Heusler SnCuNi₂, under biaxial strain of -2% in the (111) plane by r²SCAN -> volume 12.6 Å³/atom; vs experimental value: unstrained SnCuNi2 (Fm-3m): volume = 13.05 Å³/atom (diffraction)
inverse perovskite Sr₃GeO (space group Pnma, no. 62) by HSE06 -> refractive index at 193 nm 1.221, extinction coefficient at 193 nm 1.304
nickel aluminum sulfide (NiAl₂S₄) (space group C2/m, no. 12) by MGGAC -> net magnetic moment 0.00 μB/atom
Cu₄La₄As₃P (space group Imm2, no. 44), at 3 gigapascals by mTASK -> density of states within about 0.4 eV of the Fermi level 0.515 states/eV per atom
cobalt nickel nitride (Co₄Ni₄N) (space group I4/mmm, no. 139) by PBEsol -> density of states within about 0.2 eV of the Fermi level 1.394 states/eV per atom, spin polarisation near the Fermi level -60.23 %, largest spin moment on one atom 1.232 μB
Ta₅Ag₃ intermetallic (space group C2/m, no. 12), +1.6% equibiaxial strain in (010), other strain components zero by PBEsol -> density of states within about 0.2 eV of the Fermi level 0.867 states/eV per atom, energy relative to the unstrained cell 10.13 meV/atom, mean in-plane stress, positive in tension 5.997 GPa
Ti₂MnRu₃ intermetallic (space group P4/mmm, no. 123), cell parameters taken from V₂MnRu₃ by PBEsol -> density of states within about 0.2 eV of the Fermi level 0.748 states/eV per atom, spin polarisation near the Fermi level 66.23 %, largest spin moment on one atom 2.885 μB, magnetocrystalline anisotropy (positive for an easy axis) -0.031 meV/atom, magnetocrystalline anisotropy per volume (positive for an easy axis) -0.378 MJ/m³, orbital moment of the most magnetic element 0.017 μB
Sr3MoO6 (space group C2/m) by HSE06 -> lattice constant a 10.07 Å, lattice constant b 5.894 Å, lattice constant c 5.966 Å, density 5.109 g/cm³, mean distance to the nearest neighbour 2.086 Å, β of the conventional cell 123.4 °
Ge₃SiC₄ (space group Pm, no. 6) by r²SCAN -> formation energy 0.82 eV/atom
WPt₆Ti₅ intermetallic (space group Cmmm, no. 65) by PET-OMat-S (machine-learned potential) -> lowest optical phonon at the zone centre (negative if imaginary) 60.12 cm⁻¹
TiV15 (space group Pm-3m) by HSE06 -> formation energy 0.03 eV/atom
hafnium gold zinc carbide (Hf₄AuZnC₂) (space group P-6m2, no. 187) by TM -> density of states within about 0.2 eV of the Fermi level 0.575 states/eV per atom
Mg2HgCdSe4 (space group P3) by PBEsol -> hole mass (harmonic mean over directions) 0.251 m_e, energy relative to the P3m1 order 0.470 meV/atom
lithium silver lutetium selenide (Li₃AgLu₄Se₈) (space group P-3m1, no. 164) by PBEsol -> volume 21.7 Å³/atom
MnFe₂Ga intermetallic (space group P4/mmm, no. 123) by HSE06 -> net magnetic moment 2.37 μB/atom
tetragonal RhTi, under uniaxial strain of -3% in the [001] direction by TM (remark: doubtful) -> energy relative to the unstrained cell 2.958 meV/atom